{"formula": "Cu₃AgN", "sg": "Pm-3m", "xc": "GGA-PBEsol", "computed E_gap [eV]": 0.0}
{"formula": "ordered ZnS₀.₅Se₀.₅", "sg": "P-4m2", "xc": "HSE06", "computed E_gap [eV]": 2.6}
{"formula": "Sb₂O₃", "sg": "P-3m1", "case": "at 3 GPa", "xc": "AM05", "computed E_gap [eV]": 0.4, "experimental value": "Sb2O3 (senarmontite, Fd-3m) at ambient pressure: band gap = 4.2 eV"}
{"formula": "TiCoSi", "sg": "Pnma", "case": "on the lattice of VCoSi", "xc": "LAK", "computed E_gap [eV]": 0.0}
{"formula": "ordered InSe₀.₇₅S₀.₂₅", "sg": "P3m1", "xc": "HSE06", "computed E_gap [eV]": 1.2}
{"formula": "Mg3CdSnSiO8", "sg": "R3m", "xc": "r²SCAN+D3(BJ)-ATM", "computed E_gap [eV]": 2.6}
{"formula": "Sr2BiNbO6", "sg": "P4/mmm", "case": "at 5 GPa", "xc": "GGA-PBE", "computed E_gap [eV]": 0.0}
{"formula": "ordered Ge₀.₈₇₅Si₀.₁₂₅", "sg": "P3m1", "xc": "revTPSS", "remark": "doubtful: the gap is so narrow that the bands may be crossed or inverted", "computed E_gap [eV]": 0.1}
{"formula": "AgCuIn", "sg": "I4mm", "case": "+0.5% uniaxial strain along [001]", "xc": "GGA-PBEsol", "computed E_gap [eV]": 0.0}
{"formula": "TiSiO₄", "sg": "P-6m2", "case": "+3% uniaxial strain along [1-100], other dimensions held", "xc": "HSEsol", "computed E_gap [eV]": 5.5}
{"formula": "Sr₄As₂O", "sg": "I4/mmm", "xc": "PBE+D3(BJ)", "computed E_gap [eV]": 1.3}
{"formula": "LaTaO₄", "sg": "Cmmm", "xc": "r²SCAN", "computed E_gap [eV]": 2.8}
{"formula": "ordered Hf₀.₅Ti₀.₅N", "sg": "P4/mmm", "case": "+3.6% shear strain between [100] and [001]", "xc": "AM05", "computed E_gap [eV]": 0.0}
{"formula": "4H-Ge", "sg": "P6₃/mmc", "case": "+2.25% biaxial strain in the (0001) plane, other dimensions held", "xc": "SCAN", "computed E_gap [eV]": 0.0}
{"formula": "ordered Ge₀.₅Si₀.₅O₂", "sg": "Cmmm", "xc": "GGA-PBE", "computed E_gap [eV]": 2.7}
{"formula": "LiGd₂ZnIn₂", "sg": "P-6m2", "xc": "WC", "computed E_gap [eV]": 0.0}
{"formula": "ordered AlAs₀.₈₇₅Sb₀.₁₂₅", "sg": "Pm", "xc": "HSEsol", "computed E_gap [eV]": 1.9}
{"formula": "Ba2SrTi3O9", "sg": "Pmm2", "xc": "HSE06", "computed E_gap [eV]": 3.3}
{"formula": "In₄Ga₄SSe₇", "sg": "Pm", "xc": "HSEsol", "computed E_gap [eV]": 1.2}
{"formula": "VNbO4", "sg": "P21", "xc": "LDA", "computed E_gap [eV]": 0.0}
{"formula": "cubic CsPbBr3", "sg": "Pm-3m", "case": "+1.5% biaxial strain in the (001) plane, other dimensions held", "xc": "GGA-PBE", "computed E_gap [eV]": 1.8}
{"formula": "ferroelectric LiNbO₃", "case": "-3% uniaxial strain along [11-20], other dimensions held", "xc": "PBE0@PBE", "computed E_gap [eV]": 6.1, "experimental value": "unstrained LiNbO3 (R3c): optical gap = 3.9 eV (single crystal)"}
{"formula": "W3PtS2Se6", "sg": "P3m1", "xc": "GFN1-xTB (tight binding)", "computed E_gap [eV]": 0.0}
{"formula": "CoCu", "sg": "Pm-3m", "case": "on the lattice of CoPd", "xc": "GGA-PBE", "computed E_gap [eV]": 0.0}
{"formula": "BeZnO₂", "sg": "P3m1", "case": "+0.75% biaxial strain in the (0001) plane", "xc": "GW (G0W0@PBE)", "computed E_gap [eV]": 4.1}
{"formula": "ScTaCl₈", "sg": "P2", "xc": "HSE03", "computed E_gap [eV]": 2.9}
{"formula": "WS₂", "case": "nanosheet, +1.5% uniaxial strain in its plane, at right angles to a shortest lattice vector", "xc": "r²SCAN", "computed E_gap [eV]": 0.0}
{"formula": "Fe₂Co₄PbSi", "sg": "R-3m", "xc": "PW91", "computed E_gap [eV]": 0.0}
{"formula": "La₂Ti₂O₇ pyrochlore", "xc": "GGA-PBE", "computed E_gap [eV]": 2.9, "experimental value": "La2Ti2O7 (P21): optical gap = 4.05 eV (from a Tauc plot, at an unstated temperature, by diffuse reflectance, on a powder)"}
{"formula": "SrTaNb2C6", "sg": "Cm", "case": "-1.2% biaxial strain in the (010) plane", "xc": "r²SCAN", "computed E_gap [eV]": 0.0}
{"formula": "IrPt₇Si₈", "sg": "Pm", "case": "+3% biaxial strain in the (100) plane", "xc": "GGA-PBE", "computed E_gap [eV]": 0.0}
{"formula": "BN", "sg": "P-6m2", "case": "at 4 GPa", "xc": "GW (G0W0@PBE)", "computed E_gap [eV]": 5.9, "experimental value": "BN (P-6m2) at ambient pressure: optical gap = 6.04 eV (deep-UV cryogenic micro-photoluminescence of the exciton)"}